Simulation summary

[r²SCAN+rVV10] Rb2AgAs (Cmcm): computed direct gap Eg^dir = 1.44 eV
[HSE] CsNaLi3Cl5 (Pm): computed direct gap Eg^dir = 6.47 eV
[HSE] ScNiAs (F-43m): computed direct gap Eg^dir = 1.65 eV
[HSE] ZnScGaO4 (R3m): computed direct gap Eg^dir = 4.21 eV, calculated density = 5.13 g/cm^3, ΔE vs. competing phases = 33 meV per atom
[HSE] BeP2 (I41/amd): computed direct gap Eg^dir = 0.40 eV
[HSE] Ag2SrSnSe4 (I222): computed direct gap Eg^dir = 1.02 eV
[HSE] Cu2ZnSiSe4 (Pmm2): computed direct gap Eg^dir = 0.55 eV; vs observed: Cu2ZnSiSe4 (wurtz-stannite, Pmn21): smallest direct gap 2.35 eV (300 K)
[HSE] YSbSiO6 (P312): computed direct gap Eg^dir = 6.14 eV
[HSE] Sr2IrNbO6 (I4/m): computed direct gap Eg^dir = 2.60 eV
[HSE] CaMnAsH (R-3m): computed direct gap Eg^dir = 2.35 eV
[HSE] chalcopyrite AgGaSe2 (I-42d): computed direct gap Eg^dir = 1.39 eV, calculated density = 5.54 g/cm^3, ΔE vs. competing phases = -65 meV per atom; vs observed: band gap 1.8 eV (powder, optical band gap), density 5.84 g/cm³ (chalcopyrite, X-ray)
[r²SCAN+rVV10] TlZnMoO4(OH) (Pna21): computed direct gap Eg^dir = 3.28 eV